Calculated properties

HSE06 gives KIrSe2 (R3m) a ΔH<sub>f</sub> of -0.80 eV atom⁻¹.

optB86b-vdW gives Pb2VO4 (I4/mmm) a total magnetic moment per atom of 0.14 Bohr magnetons per atom.

PBEsol predicts that Na<sub>2</sub>PtS<sub>2</sub> (Immm) has a frequency of the lowest Γ-point optical mode (negative values denote imaginary frequencies) of 87.32 cm⁻¹, an average high-frequency dielectric constant of 6.640 and a zero-frequency electronic refractive index (directional average) of 2.577.

PBEsol gives ScAuO<sub>2</sub> (R-3m) an elastic stiffness coefficient c<sub>13</sub> of 119.0 GPa, an elastic stiffness coefficient c<sub>33</sub> of 386.3 GPa, an elastic stiffness coefficient c<sub>44</sub> of 18.48 GPa and an isotropic Poisson ratio (VRH) of 0.368.

LDA gives AsSeCl (P2<sub>1</sub>/m) a volume per atom of 22.9 Å³ per atom.

GW (G0W0@r2SCAN) predicts that AlBP2 (Pmn21) (+2.4% uniaxial strain along [001], other dimensions held) has a theoretical direct gap E<sub>g</sub>,dir of 1.653 eV.

PET-OMAD-S (machine-learned potential) predicts that ordered Mg<sub>2</sub>Ge<sub>0.5</sub>Sn<sub>0.5</sub> (R-3m) has a ΔH<sub>f</sub> of -0.24 eV atom⁻¹.

PBEsol gives In<sub>2</sub>BiO<sub>2</sub> (Fmmm) a volume per atom of 18.7 Å³ per atom.

HSE06 gives ZrSeH<sub>2</sub> (R3m) a mass per unit volume of 5.883 g/cm^3, a nearest-neighbor distance averaged over all atoms of 2.177 Å, an a of 3.494 Å, a unit-cell parameter c of 13.79 Å and a ⟨d<sub>NN</sub>⟩ (Se site, 14-fold coordination) of 2.888 Å.

HSE06 gives AuGeSiP<sub>3</sub> (Cm) a volume per atom of 19.8 Å³ per atom.

PBEsol+D3(BJ) gives CsSnFBr<sub>2</sub> (P2<sub>1</sub>/m) (under 6 GPa) (remark: without LO-TO splitting) a highest Γ-point phonon frequency of 436 cm⁻¹.

TASK gives zinc(II) selenide a theoretical direct gap E<sub>g</sub>,dir of 2.854 eV. Experiment gives it a band gap of 2.6 eV (0 K).

r²SCAN gives MgCdPd<sub>3</sub>Si (R3m) ([1-100] axis strained uniaxially by +0.8%) a unit-cell parameter c of 11.22 Å, a mass per unit volume of 8.259 g/cm^3, a nearest-neighbor distance averaged over all atoms of 2.565 Å, a shortest bond length from Si to its first coordination sphere of 2.449 Å, a maximum distance from Si to its first-shell neighbors of 2.453 Å and an average transverse strain of -0.229 %.

mTASK gives full-Heusler TiCo<sub>2</sub>Ge (biaxial ε<sub>∥</sub> = -1%, (110) plane) a total magnetic moment per atom of 0.50 Bohr magnetons per atom. Experimentally, unstrained TiCo2Ge (L2_1 Heusler, Fm-3m) has a saturation moment per atom of 0.485 μB (5 K, SQUID magnetometry).

r²SCAN gives wurtzite boron arsenide (P6<sub>3</sub>mc) (+1% biaxial (10-10) strain at constant perpendicular cell length) a nearest-neighbor distance averaged over all atoms of 2.073 Å, a shortest bond length from B to its first coordination sphere of 2.073 Å and a maximum distance from B to its first-shell neighbors of 2.107 Å.

PBEsol+DMFT gives YRh<sub>2</sub>Sn (I4/mmm) a largest lasting magnetic moment of any d shell in the paramagnetic regime of 0.031 Bohr magnetons, a largest instantaneous d-electron local moment of 1.171 Bohr magnetons and a m*/m<sub>band</sub> of 1.081.

HSE06 predicts that Mg<sub>3</sub>ZnGe<sub>2</sub>O<sub>8</sub> (P-3m1) (lattice fixed to that of Mg<sub>3</sub>ZnSi<sub>2</sub>O<sub>8</sub>) has a theoretical band gap E<sub>g</sub> of 5.10 eV.

LDA predicts that CdHe<sub>2</sub>TiF<sub>6</sub> (Fm-3m) has a bulk modulus K of 89 GPa.

HLE16 predicts that K<sub>2</sub>TlPO<sub>4</sub> (I-42m) has an average high-frequency dielectric constant of 2.489, a zero-frequency electronic refractive index (directional average) of 1.578 and a double refraction (n<sub>e</sub> − n<sub>o</sub>) of 0.074.

HSE06 predicts that LaRh<sub>2</sub>PtB (P4/mmm) has a DOS within ~0.2 eV of E<sub>F</sub> of 0.088 states/eV per atom.

PBEsol predicts that TiRuCu<sub>4</sub> (F-43m) has a volume per atom of 12.3 Å³ per atom.

r²SCAN predicts that BaMgRh<sub>2</sub>N<sub>2</sub> (P4/mmm) (lattice fixed to that of CaMgRh<sub>2</sub>N<sub>2</sub>) (remark: without LO-TO splitting) has a highest Γ-point phonon frequency of 801 cm⁻¹.

EV93 predicts that Hf2SnPtTe8 (P3m1) has a DOS within ~0.4 eV of E<sub>F</sub> of 0.284 states/eV per atom.

PBEsol predicts that Cd₃SSeTe (P3m1, trigonal) has a DOS within ~0.2 eV of E<sub>F</sub> of 0.202 states/eV per atom, a G<sub>VRH</sub> of 27.62 GPa, an E<sub>VRH</sub> of 73.07 GPa, an isotropic Poisson ratio (VRH) of 0.323, a longitudinal sound speed in the polycrystalline material of 3.894 km/s and a v<sub>t</sub> (polycrystal) of 1.992 km/s.

PET-OMAD-S (machine-learned potential) predicts that LaPt<sub>3</sub>Ga<sub>4</sub> (P4/mmm) has a ΔH<sub>f</sub> of -0.79 eV atom⁻¹.

r²SCAN gives B2 ruthenium aluminide (Pm-3m) (+1.5% biaxial (110) strain at constant perpendicular cell length) a nearest-neighbor distance averaged over all atoms of 2.595 Å, a shortest bond length from Ru to its first coordination sphere of 2.595 Å and a maximum distance from Ru to its first-shell neighbors of 2.621 Å.

WC gives BaZnAl<sub>3</sub> (I-4m2) a DOS within ~0.2 eV of E<sub>F</sub> of 0.358 states/eV per atom.

TM predicts that RbIrSe<sub>2</sub> (R3m) has a ΔH<sub>f</sub> of -0.61 eV atom⁻¹.

HSE06 gives ordered NiTe<sub>0.25</sub>S<sub>0.75</sub> (Pm) a theoretical band gap E<sub>g</sub> of 0.00 eV.

LDA predicts that TiRhAg<sub>2</sub> (I4/mmm) has a DOS within ~0.2 eV of E<sub>F</sub> of 0.416 states/eV per atom and a Fermi-surface average of v<sub>F</sub> of 4.077 10⁵ m/s.

PBEsol predicts that ordered In<sub>0.5</sub>Al<sub>0.5</sub>Sb (P3m1) has a theoretical direct gap E<sub>g</sub>,dir of 0.405 eV.

MACE-MPA-0 (machine-learned potential) gives Ti<sub>3</sub>Pd<sub>5</sub> (P4/mmm) (biaxial ε<sub>∥</sub> = +1.5%, (001) plane) a strain energy of 4.853 meV/atom and a mean in-plane normal stress in the tension-positive convention of 3.260 GPa.